First-principles data

CsNa₂F₃ in Immm
functional: r2SCAN+rVV10
G: 19 GPa
modulus of elasticity: 49 GPa

RuCuBe₂ in P4/mmm
functional: r2SCAN
G: 116 GPa
modulus of elasticity: 291 GPa

Bi₁₅Mg₃₂CrO₇₂ in P3
functional: r2SCAN
calculated VBM–CBM gap: 0.00 eV

Sr₇Mn₄O₁₃ in P2₁/c
functional: r2SCAN
bulk modulus B0: 94 GPa

NaBa2Ta3O9 in P-3m1
functional: r2SCAN+rVV10
density ρ: 8.28 g/cm³
energy relative to competing phases: 14 meV atom⁻¹
energy of cohesion: 6.88 eV atom⁻¹
N(EF): 0.19 per eV per atom

V₃O₇(OH) in P2₁/m
functional: r2SCAN+rVV10
formation enthalpy: -2.30 eV atom⁻¹

La₂GaN₃ in C2/c
functional: HSE06
calculated VBM–CBM gap: 2.62 eV

TiS in P6̄m2
functional: r2SCAN
density ρ: 4.45 g/cm³
energy relative to competing phases: -124 meV atom⁻¹
N(EF): 0.15 per eV per atom
experiment: TiS (hexagonal, P63/mmc): density = 4.46 g/cm³ (theoretical density)

In₃SbS₂ in Cmc2₁
functional: r2SCAN+rVV10
density ρ: 4.48 g/cm³
energy relative to competing phases: 177 meV atom⁻¹
energy of cohesion: 3.16 eV atom⁻¹

Ca₇HgTa₃₂O₈₈ in P312
functional: r2SCAN
cell volume per atom: 12.9 Å³/atom

Tl2CdTe2 in Ibam
functional: HSE06
calculated VBM–CBM gap: 1.43 eV

Ga2BiSe in I41/amd
functional: r2SCAN+rVV10
density ρ: 7.67 g/cm³
energy relative to competing phases: 198 meV atom⁻¹
energy of cohesion: 2.97 eV atom⁻¹
N(EF): 0.30 per eV per atom

Tm4Co2Cd3 in P2/m
functional: r2SCAN
cell volume per atom: 21.7 Å³/atom

Mn(NO3)2 in Pa-3
functional: r2SCAN+rVV10
cell volume per atom: 12.1 Å³/atom
experiment: volume = 11.85 Å³/atom (diffraction)

Ba₃V₂O₇ in I4/mmm
functional: HSE06
calculated VBM–CBM gap: 1.21 eV

ordered Ge₀.₁₂₅Si₀.₈₇₅ in R3m
functional: HSE06
cell volume per atom: 20.4 Å³/atom